Calculated properties

- ordered NbAs0.5P1.5 (Cm): PBEsol ρ_calc 6.055 g cm⁻³, average nearest-neighbor distance 2.492 Å, cell length a 8.924 Å, unit-cell edge length b 3.264 Å, unit cell dimension c 7.584 Å, lattice parameter β (conventional cell) 118.6 degrees
- Mo2AsN (P-6m2): PBEsol ρ_calc 9.245 g cm⁻³, average nearest-neighbor distance 2.280 Å, cell length a 3.014 Å, unit cell dimension c 6.411 Å, mean bond length between the N site and its 6 nearest neighbours 2.186 Å
- ordered Sn0.5Si0.5O2 (I4_1/amd): PBEsol ρ_calc 5.451 g cm⁻³, average nearest-neighbor distance 1.713 Å, unit cell dimension c 6.088 Å
- Ge2C (I41/amd): PBEsol ρ_calc 5.756 g cm⁻³, average nearest-neighbor distance 2.044 Å, cell length a 3.466 Å, unit cell dimension c 15.10 Å, mean bond length between the C site and its 4 nearest neighbours 2.044 Å
- Al2CuPt (P2/m): PBEsol ρ_calc 9.312 g cm⁻³, average nearest-neighbor distance 2.608 Å, cell length a 4.398 Å, unit-cell edge length b 2.828 Å, unit cell dimension c 4.805 Å, lattice parameter β (conventional cell) 111.1 degrees
- ZnS (P63/mmc): PBEsol ρ_calc 5.061 g cm⁻³, average nearest-neighbor distance 2.519 Å, cell length a 3.563 Å, unit cell dimension c 5.816 Å, shortest interatomic distance involving Zn 2.519 Å; vs experiment: ZnS (phase not stated): density = 4.08 g/cm³ (CVD)
- AuCaSb (P6_3/mmc): PBEsol ρ_calc 8.012 g cm⁻³, average nearest-neighbor distance 2.895 Å, cell length a 4.628 Å, unit cell dimension c 8.019 Å, mean bond length between the Ca site and its 12 nearest neighbours 3.340 Å; vs experiment: a = 4.606, c = 7.789 Å (diffraction)
- TaNb2C3 (P-3m1): PBEsol ρ_calc 10.14 g cm⁻³, average nearest-neighbor distance 2.216 Å, cell length a 3.144 Å, unit cell dimension c 7.707 Å, mean bond length between the Nb site and its 6 nearest neighbours 2.228 Å
- Sn2CuPd2Au (P-3m1): PBEsol ρ_calc 11.72 g cm⁻³, average nearest-neighbor distance 2.698 Å, cell length a 4.591 Å, unit cell dimension c 5.514 Å, mean bond length between the Cu site and its 6 nearest neighbours 2.862 Å
- CaC2-type LuC2: PBEsol ρ_calc 8.949 g cm⁻³, average nearest-neighbor distance 1.652 Å, cell length a 3.510 Å, unit cell dimension c 5.993 Å, mean bond length between the Lu site and its 10 nearest neighbours 2.522 Å; vs experiment: density = 8.728 g/cm³ (X-ray), a = 3.563, c = 5.964 Å (CaC2 type, 297 K, neutron diffraction)
- Ga3BP4 (P-43m): PBEsol ρ_calc 4.040 g cm⁻³, average nearest-neighbor distance 2.153 Å, cell length a 5.209 Å, average distance d_avg from B to the 4 nearest atoms 2.044 Å, average distance d_avg from Ga to the 4 nearest atoms 2.335 Å
- hcp Li (P6_3/mmc), +1.5% [0001] uniaxial strain: PBEsol ρ_calc 0.562 g cm⁻³; vs experiment: unstrained Li (hcp, P63/mmc): density = 0.544 g/cm³ (78 K, X-ray diffraction)